* Cu₃Pd in P6₃/mmc, neutral nitrogen in an interstitial position, 24-atom cell, Pd-rich: mBEEF (remark: doubtful: it includes the strain energy of another functional's geometry) formation energy 1.73 eV
* CaIrSn₃ in I4mm, neutral iridium-on-calcium antisite, 25-atom cell: DFT-PBEsol density of states within about 0.4 eV of the Fermi level 0.448 states/eV per atom
* PRbS₃ in Immm, neutral sulfur-on-phosphorus antisite, 40-atom cell: hybrid DFT (HSE06) calculated widest gap near the Fermi level 1.294 eV, calculated gap between filled and empty levels 1.240 eV, net spin moment of the cell 1 μB, largest spin moment on one atom 0.228 μB
* dibarium trisilicate in P2₁/c, (001) surface, 13.9 Å film: DFT-PBEsol electron affinity 2.12 eV
* As₄Ga₄InSb in Imm2, (100) surface, 8.3 Å film: hybrid DFT (HSE06) ionization potential 5.12 eV
* B1 cadmium selenide, strontium substituting for cadmium, 1 in 16: hybrid DFT (HSE06) calculated widest gap near the Fermi level 0.309 eV, calculated gap between filled and empty levels 0.309 eV [lab value: undoped CdSe (hexagonal (α)): band gap 1.7 eV (direct)]
* Mg4Pt5Cu in P4/mmm: DFT-PBEsol elastic constant C33 167.5 GPa, elastic constant C44 92.57 GPa, Poisson's ratio (Hill average) 0.323, longitudinal speed of sound in a polycrystal 4.258 km/s, transverse speed of sound in a polycrystal 2.176 km/s, elastic Debye temperature 295.0 K
* Ga4TeS3 in P3m1, neutral Te-on-Ga antisite (site 4 of 4), 32-atom cell: BEEF-vdW (remark: doubtful: the moment doesn't fit the electron count, so bands are partly filled on this k-mesh) net spin moment of the cell 1.187 μB, largest spin moment on one atom 0.205 μB
* dicobalt boride in I4/mcm: HISS density of states within about 0.4 eV of the Fermi level 0.204 states/eV per atom, spin polarisation near the Fermi level -27.54 %, largest spin moment on one atom 1.658 μB [lab value: ordered moment 0.81 μB (single crystal, for Co, magnetometry)]
* Hf2Zr2NbN5 in Imm2, (010) surface, 4.5 Å film: DFT-PBEsol calculated band gap 0.00 eV
* Mg12PtIn3 in P4/mmm, Sn substituting for In (site 2 of 2), 1 in 6: DFT (r2SCAN) density of states within about 0.4 eV of the Fermi level 0.380 states/eV per atom
* CeIn₅Rh in P4/mmm, gold substituting for rhodium, 1 in 4: DFT (LDA) density of states within about 0.4 eV of the Fermi level 1.281 states/eV per atom, spin polarisation near the Fermi level 32.40 %, net spin moment of the cell 2.377 μB, largest spin moment on one atom 0.504 μB